DFT results

When As substituting for Sb in USb (Pm-3m) (1 in 16) is calculated with DFT-PBEsol, the cell parameter a is 3.653 Å, the average bond length at the dopant site (8 nearest neighbors) is 3.074 Å and the lattice volume change on a per-atom basis is -1.025 %.
We ran DFT (r2SCAN) on neutral V_Te (7-fold site) in Na2PtTe2 (Cmc21) (30-atom cell) and found that its largest host-atom relaxation distance is 0.208 Å.
We ran HSE12s on Sr substituting for La (13-fold site) in Mg3La4Y (P4/mmm) (1 in 16) and found that its density of states within about 0.4 eV of the Fermi energy is 1.033 states/eV per atom.
We ran PET-MAD-S 1.6 (machine-learned potential) on Ca2InMg3Zn (P-1) and found that its compression modulus is 34 GPa.
When NbS2SeSnTe (Cm) is calculated with HSE03 (remark: doubtful: it includes the strain energy of another functional's geometry), the energy of mixing ΔE_mix (reference states: NbSnS3Se and NbSnTe3Se, both in space group Pm) is 21.66 meV atom⁻¹.
When neutral H_i in CuPtW (P4/nmm) (54-atom cell) is calculated with hybrid DFT (HSE06), the density of states within about 0.4 eV of the Fermi energy is 0.265 states/eV per atom.
We ran PET-MAD-S 1.6 (machine-learned potential) on CuPd3Sr4 (Pm) and found that its mean atomic volume is 33.0 Å^3/atom.
We ran optB88-vdW on calcium iridate (CaIrO3) (Cmcm) and found that its net magnetization is 0.00 μB per atom. In experiments on it, the saturation moment per atom is 0.008 μB (polycrystal, 5 K, SQUID magnetometry).
We ran hybrid DFT (HSE06) on the (010) surface of Sr3SSe2 (Immm) (12.3 Å film) and found that its electron affinity is 1.82 eV.
We ran DFT (r2SCAN) on the (100) surface of Np2Pt2In (P4/mbm) (3.8 Å film) (remark: doubtful: it includes the strain energy of another functional's geometry) and found that its γ_surf is 1.34 J/m2.
We ran DFT (r2SCAN) on Ge2NbSi4W2 (I4mm) and found that its cell parameter a is 3.264 Å, its length of lattice vector c is 24.20 Å, its mass density is 9.252 g cm⁻³, its mean NN distance is 2.626 Å and its shortest nearest-neighbor distance is 2.578 Å.
We ran DFT (r2SCAN) on neutral V_Ga (next to 2 N) in As2Ga4NP (Amm2) (32-atom cell, from the pure elements) and found that its formation enthalpy is 2.19 eV.
We ran r2SCAN+rVV10 on As_Sn (site 2 of 2) in Ca9O2Sn3 (P-3m1) (1 in 6) and found that its ΔE_sub is 0.07 eV.
When the (110) surface of Zr3Ga7 (C2/m) (7.7 Å film) is calculated with DFT-PBEsol, the γ_surf is 1.54 J/m2.
We ran DFT-PBEsol on Ga_Si (3-fold site) in CuLa2Si2 (C2/m) (1 in 12) and found that its ΔE_sub is 0.56 eV.
We ran DFT (r2SCAN) on Fe_V in Cs2F6V (Fm-3m) (1 in 4) (remark: doubtful: the run may have ended in a false, metastable or unconverged electronic or spin state) and found that its ΔE_sub is 2.91 eV.
When a rock-salt plutonium arsenide(110) slab (12.2 Å film) is calculated with r2SCAN+SOC, the calculated electronic band gap is 0.00 eV.
We ran r2SCAN+rVV10 on LiNaTe (P4/nmm) and found that its calculated electronic band gap is 2.90 eV.
We ran DFT-PBEsol on a Ca4PSn(101) slab (P4/mmm) (12.3 Å film) and found that its work function is 2.10 eV.
We ran MACE-MPA-0 (machine-learned potential) on Ag2LaSn (P63/mmc) and found that its mean atomic volume is 24.3 Å^3/atom.
We ran DFT-PBEsol on I_Te (next to 4 Hg) in ordered Cd0.5Hg0.5Se0.5Te0.5 (P-4m2) (1 in 8) and found that its ΔE_sub is -0.04 eV.
When AgCu6 (R-3) is calculated with hybrid DFT (HSE06), the calculated electronic band gap is 0.00 eV.
We ran DFT-PBEsol on the (110) surface of ZrGeO4 (I41/amd) (7.1 Å film) and found that its E_vac − E_VBM is 7.68 eV.
We ran DFT (LDA) on a thin (11-20)-oriented layer of AgCu2Ru (about 8 Å thick) and found that its density of states within about 0.2 eV of the Fermi energy is 0.799 states/eV per atom.
When AgSrTe3V (P21/m) is calculated with DFT-PBEsol (remark: without LO-TO splitting), the highest optical phonon frequency at Γ is 207 cm-1.
We ran PET-OMat-S (machine-learned potential) on Mg4LaIr2 (P42/mnm) and found that its ΔEf is -0.42 eV atom⁻¹.
When the (11-20) surface of V2AlN (P63/mmc) (5.7 Å film) is calculated with HSEsol, the work function is 3.82 eV.
When ordered Ba0.5Sr2.5Mg2 (P4/mmm) is calculated with TM, the density of states within about 0.4 eV of the Fermi energy is 1.091 states/eV per atom.
We ran HISS on a tetragonal scheelite bismuth vanadate(101) slab (I41/a) (4.7 Å film) and found that its E_vac − E_VBM is 8.04 eV.
We ran DFT-PBEsol on Cu substituting for Mn in CsLiMnTe2 (I-4m2) (1 in 5) (remark: not the ground state) and found that its total magnetization of the cell is 19 μB and its maximum site-projected spin moment is 4.188 μB.
When ordered Sn0.1Si0.4Ge0.5 (R3m) is calculated with DFT (r2SCAN), the cell parameter a is 3.999 Å and the length of lattice vector c is 49.15 Å.
When HfSc5Ru8In2 (P2/m) is calculated with DFT-PBEsol, the compression modulus is 172 GPa.